Crystal & Symmetry & Case & Theory & Remark & Result & experimental value \\
\hline
Ta4WMo3N8 & C2/m & - & DFT (PBEsol) & - & heat of formation -0.89 eV atom⁻¹ & - \\
TiWNb₅Ru₇ & Amm2 & - & DFT-LDA & doubtful: it includes the strain energy of another functional's geometry & heat of formation -0.16 eV atom⁻¹ & - \\
β-PtI$_{2}$ & P2$_{1}$/c & shear strain of +1.5% between the [100] and [010] directions & DFT-LDA & - & elastic strain energy 0.609 meV atom⁻¹; shear stress τ 0.467 GPa & - \\
PbSe & P6$_{3}$/mmc & - & HSE06 hybrid DFT & - & computed minimum direct energy gap 1.761 eV & PbSe (rocksalt, Fm-3m): smallest direct gap 0.29 eV (300 K, direct) \\
RuCoSi4 & R-3m & - & SevenNet-l3i5 (machine-learned potential) & - & volume 13.8 Å^3/atom & - \\
Sn$_{2}$GeSi$_{3}$N$_{8}$ & Pm & - & HSE06 hybrid DFT & - & computed E$_{g}$ 3.36 eV & - \\
SnGeSi2O8 & Pmmm & - & rSCAN & - & hole effective mass (harmonic mean over directions) 1.440 m₀ & - \\
SbVSe$_{4}$ & P$\bar{6}$m2 & spin-polarized, FM & SCAN & - & near-Fermi-level density of states (DOS, window half-width ≈ 0.4 eV) 0.380 states/eV per atom; spin polarization ratio near the Fermi energy 20.01 %; maximum site-projected spin moment 1.265 μ_B & - \\
La$_{2}$Si$_{3}$N$_{4}$O$_{3}$ & P$\bar{4}$2$_{1}$m & - & PBE0 & - & computed E$_{g}$ 4.82 eV & - \\
wakefieldite (CeVO$_{4}$) & - & -0.8% isotropic strain within the (100) plane & DFT (PBE) & - & unit-cell parameter c 6.424 Å; mass per unit volume 4.874 g cm⁻³; mean nearest-neighbor separation 1.842 Å; shortest bond length from Ce to its first coordination sphere 2.377 Å; longest Ce–X distance (X = first-shell neighbor) 2.502 Å; (100) out-of-plane strain 0.398 % & unstrained CeVO4 (I41/amd): a = 7.4, c = 6.497 Å (diffraction), density 4730 kg/m³ (295 K) \\
FeCoMnNi & Pmmm & - & DFT (PBEsol) & - & mass per unit volume 9.146 g cm⁻³; mean nearest-neighbor separation 2.443 Å; unit-cell parameter a 3.453 Å; length of lattice vector b 3.456 Å; unit-cell parameter c 3.475 Å; ⟨d$_{NN}$⟩ (Mn site, 12-fold coordination) 2.448 Å & - \\
HfTiGeSi$_{3}$ & C2 & +2.4% isotropic strain within the (001) plane & DFT (PBEsol) & - & near-Fermi-level density of states (DOS, window half-width ≈ 0.2 eV) 0.347 states/eV per atom & - \\
ordered W$_{0.25}$Mo$_{0.75}$ & P2/m & +1.5% isotropic strain within the (001) plane & PW91 & - & near-Fermi-level density of states (DOS, window half-width ≈ 0.2 eV) 0.582 states/eV per atom & - \\
Bi2WO6 & Cmce & - & GLLB-SC & doubtful & electron effective mass 0.44 m₀ & - \\
4H diamond (C) & - & under uniaxial strain of +1.6% in the [0001] direction, other dimensions fixed & SCC-DFTB (tight binding) & - & computed minimum direct energy gap 6.445 eV & unstrained C (diamond, Fd-3m): smallest direct gap 7.3 eV (298 K) \\
Li$_{4}$NiPdAs$_{4}$ & C2/m & - & PET-OMAD-S (machine-learned potential) & - & volume 17.1 Å^3/atom & - \\